Computed values

SrSmGa3O7 (Cmm2) | HSE06 | volume per atom 14.1 Å³ per atom
(211) tetragonal Ge2Hf3 surface (P4/mbm) | RPBE | E_ads(H) from RPBE -1.147 eV
rhombohedral Ag16O48PdTa15 (R-3) | r2SCAN | G-modulus 73 GPa | Young's modulus 194 GPa
tetragonal AlCu3Se4 (I-42m) | r2SCAN+rVV10 | G-modulus 18 GPa | Young's modulus 49 GPa
Sc3Sb2Se (Immm) | RPBE (remark: +0.18 eV on another face) | E_ads(N) from RPBE 0.38 eV
orthorhombic SrLaAlO4 (lanthanum strontium aluminate) (P212121) | r2SCAN | formation energy -3.43 eV/atom
orthorhombic Pd2Zn (Pnma) | r2SCAN | D_calc 10.75 g cm⁻³ | formation energy with respect to competing phases -22 meV per atom | atomization energy per atom 3.70 eV/atom | DOS at EF 0.23 per eV per atom
(21-1) monoclinic PdSi24Ta11 surface (C2) | r2SCAN | surface energy per unit area 1.92 J m-2
monoclinic ZrW2O8 (zirconium tungstate) (C2/c) | derived from a search for surface states (r2SCAN) (remark: may differ on a face or cut of like energy) | surface-to-bulk band gap ratio (semilocal DFT) 94 %
Nb5In (C2/m), (310) surface | r2SCAN | surface energy per unit area 1.95 J m-2
cubic Be3Te4Zn (P-43m), I replacing Te (I_Te) | the study of a defect in HSE06 (with r2SCAN's lattice and size correction) | HSE06 donor ionization energy 0.24 eV | EA − E_VBM of the defect (HSE06) 2.45 eV | deepest defect transition level measured from the nearer of the VBM and CBM (HSE06) 0.24 eV
tetragonal BaLa5Te8 (I-4) | PBEsol | G-modulus 29 GPa | Young's modulus 73 GPa
orthorhombic AsRb (P212121) | r2SCAN | formation energy -0.57 eV/atom
monoclinic Ag2CdSSe3Si (Cm), Fe replacing Si (Fe_Si) | the study of a defect in HSE06 (with r2SCAN+rVV10's lattice and size correction) | EA − E_VBM of the defect (HSE06) 0.18 eV | deepest defect transition level measured from the nearer of the VBM and CBM (HSE06) 0.18 eV
Hg3SeS2 (C2) | r2SCAN | G-modulus 11 GPa | Young's modulus 27 GPa
hexagonal GeSb3Zr5 (P63/mcm) | r2SCAN | G-modulus 71 GPa | Young's modulus 177 GPa
ErInF6 (Fm-3m) | HSE06 (remark: 4f levels left out) | computed bandgap energy 8.26 eV
(310) cubic BHfRu3 surface (Pm-3m) | r2SCAN | surface energy per unit area 2.94 J m-2
W5Si3 (I4/mcm) | PBEsol | D_calc 14.68 g cm⁻³ | formation energy with respect to competing phases 29 meV per atom | DOS at EF 0.51 per eV per atom; vs measured: density 14.56 g/cm³ (W5Si3-type, D8m, X-ray)
Mg2CdTe3 (Cc) | r2SCAN | incompressibility 39 GPa
(210) monoclinic Al31P16Sb16Y surface (C2) | r2SCAN | surface energy per unit area 0.78 J m-2
tetragonal InScZr2 (P4/mmm), face: (1 1 1) | r2SCAN | γ_(111) for the most stable termination 1.29 J m-2 | Φ_(111) (most stable termination) 3.91 eV
orthorhombic AlHf3O (Cmcm) | r2SCAN+rVV10 | G-modulus 90 GPa | Young's modulus 228 GPa
orthorhombic HoAlO3 (holmium orthoaluminate) (Pnma) | r2SCAN | G-modulus 128 GPa | Young's modulus 321 GPa
ScHf3N4 (Pm-3m) | r2SCAN | formation energy -2.01 eV/atom
OsSe2 (Pnnm) | r2SCAN | net magnetization 0.00 μ_B/atom
α-copper(I) gallium oxide | derived from HSE06, and from the study of doping limits (r2SCAN, against HSE06's band edges) | separation of the n-type and p-type Fermi-level pinning energies 2.51 eV
tetragonal FeAl (iron monoaluminide) (P4/mmm), (101) surface plane | r2SCAN | surface energy per unit area 1.65 J m-2
pyrochlore Lu2O7V2 | HSE06 | maximum local magnetic moment 0.82 Bohr magnetons | saturation magnetisation μ_0M_s 0.19 T | FM stabilisation energy against the most favourable competing order 5 meV per magnetic atom; vs measured: ordered moment 0.95 μB (powder, for V, 5 K, SQUID saturation moment per V), net moment 0.176 μB/atom (at 5 K, by magnetisation measurements, on a polycrystal)
Sc5Ru (C2/m), (001) surface | r2SCAN+rVV10 | surface energy per unit area 1.44 J m-2
monoclinic P4S6 (tetraphosphorus hexasulfide) (P21/c), Sn replacing P (Sn_P) | the study of a defect in HSE06 (with r2SCAN+rVV10's lattice and size correction) | HSE06 donor ionization energy 1.92 eV | EA − E_VBM of the defect (HSE06) 1.41 eV | deepest defect transition level measured from the nearer of the VBM and CBM (HSE06) 1.41 eV
fcc elemental lithium | r2SCAN | incompressibility 13 GPa; vs measured: Li (Im-3m): bulk modulus 11.6 GPa (experimental value quoted from Kittel's table)